crystal & space group & case & method & remark & result & experiment \\
\hline
Sb3AlNAs3 & Cm & -1.5% biaxial strain in the (001) plane & DFT (r2SCAN) & doubtful: it relaxed to a cell whose proportions differ from the given one's by over 8%; without LO-TO splitting & highest phonon wavenumber at q = 0 (without LO–TO splitting) 683 1/cm & - \\
Zr2NiP & Amm2 & - & DFT (PBEsol) & - & ΔH$_f$ -1.07 eV atom⁻¹ & - \\
Pb4SSe2Te & R3m & at 3 GPa & GFN1-xTB (tight binding) & without LO-TO splitting & highest phonon wavenumber at q = 0 (without LO–TO splitting) 275 1/cm & - \\
monoclinic BiAsSe & C2/m & at 2 GPa & rVV10 & - & average volume per atom 27.7 Å³/atom & - \\
rhombohedral InB$_4$NAs$_4$ & R3m & - & DFT-LDA & - & ΔH$_f$ -0.11 eV atom⁻¹ & - \\
fluorite-type PtGa$_2$ & - & +1% uniaxial strain along [001] & DFT (PBEsol) & - & average volume per atom 17.3 Å³/atom & unstrained PtGa2 (Fm-3m): volume 17.21 Å³/atom (diffraction) \\
orthorhombic Rh$_2$Ir & Immm & - & PET-OMAD-S (machine-learned potential) & - & polycrystalline shear modulus in the Voigt-Reuss-Hill approximation 204.8 GPa; E$_{Hill}$ 503.3 GPa; Poisson's ratio (Voigt–Reuss–Hill average) 0.229; polycrystalline longitudinal elastic wave velocity v$_l$ 6.011 km/s; S-wave velocity of the polycrystalline material 3.564 km/s; θ$_D$^el 491.5 K & - \\
chalcopyrite-type ZnSnP$_2$ & - & - & hybrid DFT (HSE06) & - & calculated VBM–CBM gap 1.72 eV & band gap 1.66 eV (chalcopyrite, at Γ) \\
rhombohedral Mg$_2$Cd$_2$ZnTe$_5$ & R3m & - & DFT (r2SCAN) & - & electron effective mass 0.14 mₑ & - \\
α-PbO2-type GeO$_2$ & Pbcn & -1.5% biaxial strain in the (001) plane & rigid-ion Morse (force field) & - & average volume per atom 9.2 Å³/atom & unstrained GeO2 (P42/mnm): volume 9.23 Å³/atom (diffraction) \\
wurtzite CdTe & P63mc & +0.5% uniaxial strain along [0001] & bond-order (force field) & - & E$_{strained}$ − E$_{unstrained}$ 0.133 meV per atom; uniaxial stress (tension positive) 0.252 GPa & - \\
CsNdO2 & R-3m & - & DFT (r2SCAN) & without LO-TO splitting & highest phonon wavenumber at q = 0 (without LO–TO splitting) 432 1/cm & - \\